Computed values

Within r2SCAN, akimotoite (MgSiO3) [R-3] is found to have a bulk modulus B0 of 212 GPa. In the lab, it shows a bulk modulus of 212 GPa (ilmenite, Brillouin scattering).
Within HSE06+D3, chalcopyrite ZnSnAs₂ is found to have a θ_Debye of 291 K. In the lab, it shows a Debye temperature of 271 K (chalcopyrite).
Within PBE+D3, Ba₂TbNbO₆ [I4/m, #87] is found to have an E_form of -3.17 eV atom⁻¹.
BaDy₂CuO₅ [Pnma, #62] was studied in revPBE+D3, where its V/N equals 13.7 Å³ per atom. Experimentally, it has a volume of 13.81 Å³/atom (diffraction).
Within PBE, langasite-type Ca₃Ga₃TaSi₂O₁₄ is found to have a clamped-ion dielectric permittivity ε(∞) of 3.50.
TaV₂ Laves phase [Fd3̄m, #227] was studied in BEEF-vdW, where its Ta spin magnetic moment ms equals 0.00 μ_B and its V spin magnetic moment ms equals 0.00 μ_B.
ferrosilite (FeSiO₃) [Pbca, #61] was studied in LDA (remark: it relaxed far from the starting structure), where its a equals 5.228 Å, its b-axis lattice constant equals 18.696 Å and its cell parameter along the c axis equals 8.629 Å. Experiment gives it a = 5.237, b = 18.418, c = 9.078 Å (297 K, diffraction, on the paper's own axes).
Within PBEsol, Ca2MgSi2O7 [P-421m] is found to have a V/N of 12.7 Å³ per atom. Experiment gives it a volume of 12.82 Å³/atom (348 K, diffraction).